At the DFT-PBEsol level, ordered Ta0.5Nb0.5W (F-43m, cubic) (at 3 GPa) shows a lowest optical phonon at the zone centre (negative if imaginary) of 167.7 cm⁻¹.
At the WC level, AuBiSeTe (P3m1) (at 2 GPa) shows a volume of 28.4 Å³ per atom.
According to DFT-PBEsol, VTa5C6 (P-3m1) (on the lattice of ZrTa5C6) has a density of states within about 0.4 eV of the Fermi level of 0.381 states/eV per atom.
At the DFT (r2SCAN) level, CoCu (R-3m, rhombohedral) shows a magnetic moment of 0.90 μB per atom.
According to GFN1-xTB (tight binding), α-Sn has a volume of 34.4 Å³ per atom. As measured, it has a volume of 34.19 Å³/atom (diffraction).
According to DFT-PBE, chalcopyrite ZnGeP2 (I-42d) has an elastic constant C13 of 52.10 GPa, an elastic constant C33 of 119.4 GPa, an elastic constant C44 of 62.70 GPa, a Poisson's ratio (Hill average) of 0.230, a longitudinal speed of sound in a polycrystal of 5.871 km/s and a transverse speed of sound in a polycrystal of 3.476 km/s.
At the SevenNet-l3i5 (machine-learned potential) level, HfAl2BaO6 (R32, rhombohedral) (remark: without LO-TO splitting) shows a highest zone-center phonon of 723 cm⁻¹.
According to DFT-PBEsol, MgSiSb2 (R3m, rhombohedral) has a calculated band gap of 0.00 eV.
According to DFT-PBEsol, RbCs2AsBr6 (Fm-3m, cubic) (+0.5% biaxial strain in the (001) plane) has an electron effective mass of 0.46 electron masses.
According to DFT (LDA), a 2D form of SbI3 has an electron effective mass of 0.30 electron masses.
At the DFT-PBE level, wurtzite ZnSe (P63mc, hexagonal) (remark: without LO-TO splitting) shows a highest zone-center phonon of 201 cm⁻¹. When ZnSe (zinc blende, F-43m) is measured, the highest zone-centre phonon is 205 cm⁻¹ (powder, 300 K, Raman scattering).
According to DFT (LDA), Sn2AlAgNa4 (C2/m, monoclinic) (remark: doubtful) has a density of states within about 0.2 eV of the Fermi level of 0.152 states/eV per atom.
According to DFT-PBE, WMg (Cmmm, orthorhombic) (+0.75% biaxial strain in the (001) plane) has a density of states within about 0.2 eV of the Fermi level of 0.551 states/eV per atom, a mean Fermi velocity of 5.060 10⁵ m/s, an energy relative to the unstrained cell of 2.250 meV/atom and a mean in-plane stress, positive in tension of 2.769 GPa.
According to DFT (r2SCAN), ordered Si2.25Ge0.75N4 (P1, triclinic) (-1% biaxial strain in the (100) plane) has a calculated band gap of 4.77 eV.
According to DFT-PBEsol, C (Fd-3m, cubic) has a shear modulus (Hill average) of 526.0 GPa, a Young's modulus (Hill average) of 1136 GPa, an energy relative to the R-3 structure of -796.0 meV/atom, a Poisson's ratio (Hill average) of 0.080 and a Vickers hardness (empirical estimate) of 79.43 GPa. When C (Fd-3m) is measured, the shear modulus is 536 GPa (diamond, isotropic-solid value), the Young's modulus is 1100 GPa (diamond, bulk), the Poisson's ratio is 0.07 (diamond, 298 K) and the Vickers hardness is 10000 kgf/mm², or 98.067 GPa (diamond, natural).
According to PBE+D3(BJ), Ga4TeSeS2 (P3m1, trigonal) (remark: doubtful) has a density of 4.694 g/cm³.